Calculated properties

monoclinic B1 Cu1 S1 Se1 in Cc, no. 9
functional: r2SCAN
V/N: 15.4 Å^3/atom

rhombohedral RbAlMo$_{2}$O$_{8}$ (rubidium aluminum molybdate) in R$\bar{3}$, no. 148
functional: r2SCAN
calculated bandgap: 4.50 eV

trigonal Mo2 O8 Rb1 Sc1 in P$\bar{3}$m1, no. 164
functional: r2SCAN
calculated bandgap: 4.12 eV

cubic In1 Ni4 Pr1 in F$\bar{4}$3m, no. 216
functional: r2SCAN
remark: 4f moments left out
magnetic moment: 0.00 μ_B/atom

wolframite indium niobate
functional: HSE06
calculated smallest direct gap: 4.96 eV

rhombohedral Ac1 Ba1 Te2 in R$\bar{3}$m, no. 166
functional: r2SCAN
V/N: 40.3 Å^3/atom

rhombohedral Ac1 Cu1 O2 in R$\bar{3}$m, no. 166
functional: r2SCAN
average surface energy of the equilibrium crystal shape: 0.62 J/m²
relative area of the most exposed facet family in the Wulff construction: 89 %
equilibrium crystal shape (ECS) flatness: 1
Wulff shape elongation: 1.49
sphericity of the Wulff shape: 0.83
energy of formation of a 5 nm nanocrystal: -2.346 eV atom⁻¹

orthorhombic Ni1 Sn2 Sr1(0 2 1) surface in Cmcm, no. 63, no spin
functional: PBE
surface energy: 0.81 J/m²

monoclinic B1 Cd1 O5 Sb1 in C2/c, no. 15
functional: r2SCAN
formation enthalpy: -1.79 eV atom⁻¹

trigonal Ag2 Cl6 Sn1 in P$\bar{3}$1m, no. 162
functional: PBEsol
mass density: 4.32 g/cm^3

monoclinic B2 F2 H10 Sr3 in C2/m, no. 12, site: Sr1
functional: a calculation of Ce³⁺'s light (PBEsol ΔSCF and a learned potential's force constants)
width per band of the emission doublet of trivalent cerium at 300 K: 383 meV

trigonal B1 Hf2 Pb2 in P$\bar{3}$m1, no. 164
functional: r2SCAN
max. atomic moment: 0.09 Bohr magnetons
μ_0M_s: 0.08 T
magnitude of the spin polarization at the Fermi level: 21 %

Y2CI2 in R-3m
functional: optB86b-vdW
V/N: 26.6 Å^3/atom

CsCl-type PdIn
functional: r2SCAN
mass density: 10.52 g/cm^3
E$_{compound}$ − E$_{competing}$ phases: 10 meV atom⁻¹
cohesive energy E$_{c}$: 3.81 eV atom⁻¹
DOS at the Fermi level: 0.31 per eV per atom

7-µm-thick 3C-SiC drift layer with a doping concentration of 1 × 10¹⁶ cm⁻³
functional: PBEsol
ΔE$_{f}$ relative to the binaries: 0.0 meV atom⁻¹

Ba in Al11Ga25N36
functional: VASP (PBE+U)
trap energy E$_{T}$ − E$_{V}$: 1.351 eV
DLTS peak temperature T$_{m}$: 661 K
photoluminescence energy: 2.03 eV
radiative capture coefficient C$_{n}$: 0.124 10⁻¹³ cm³/s

orthorhombic CsSrI$_{3}$ (cesium strontium iodide) in Cmcm, no. 63
functional: r2SCAN+rVV10
calculated bandgap: 4.18 eV

tetragonal As1 Hf1 Si1(0 0 1) surface in P4/nmm, no. 129
functional: r2SCAN
surface energy: 0.82 J/m²

tetragonal Cs1 Ir4 Li1 Si4(0 0 1) surface in P4mm, no. 99, another cut
functional: PBE
surface energy: 0.43 J/m²

monoclinic La6 O12 Th1 in C2/m, no. 12
functional: r2SCAN
magnetic moment: 0.00 μ_B/atom

hexagonal Cs1 Pt3(0001) surface in P6$_{3}$/mmc, no. 194, another cut
functional: PBE
surface energy: 0.58 J/m²

orthorhombic I1 La1 Te1 in Pmmn, no. 59
functional: HSE06
calculated bandgap: 2.56 eV

20 nm of silicon doped to 4×10²⁰ cm⁻³ with arsenic over a background gallium concentration of 1×10¹⁷ cm⁻³ following a 0.006 s anneal at 1250 °C
functional: r2SCAN solubility by mass action in a pair-diffusion simulation
active surface dopant concentration N$_{s}$: 19.0 10¹⁹ cm⁻³

threefold vacancy beside Mg in HfO2 at Δμ(O) = −3 eV
functional: VASP (HSE06 single points, Freysoldt)
remark: Fermi level 2 eV below the conduction edge
E^f: 2.05 eV

TlPb2BrCl6 in P21/m
functional: r2SCAN
clamped-ion permittivity ε$_{∞}$ computed with the r2SCAN functional: 4.32

orthorhombic Co1 Lu1 Ni1(0 1 1) surface in Imma, no. 74
functional: RPBE
RPBE molecular adsorption energy of N$_{2}$: -1.13 eV

rhombohedral Cu4 Pd1 Sm1 in R3m, no. 160
functional: r2SCAN
mass density: 9.28 g/cm^3
E$_{compound}$ − E$_{competing}$ phases: 39 meV atom⁻¹
DOS at the Fermi level: 0.53 per eV per atom

hexagonal pentatitanium trisilicide
functional: r2SCAN
formation enthalpy: -0.80 eV atom⁻¹
measured: formation enthalpy -138.5 kcal/mol (298 K)

BaNiAs in P63/mmc
functional: PBE
calculated bandgap: 0.00 eV

orthorhombic Nd1 Zn2(0 1 1) surface in Imma, no. 74
functional: RPBE
energy of nitrogen adsorption with the revised Perdew–Burke–Ernzerhof (RPBE) functional: -0.74 eV

20 µm of 4H-B2AsP, doped to 4e15 cm⁻³
functional: PBEsol
ΔE$_{f}$ relative to the binaries: 24.9 meV atom⁻¹

tetragonal La3 N4 Th1 in P4/mmm, no. 123
functional: PBE
magnetic moment: 0.00 μ_B/atom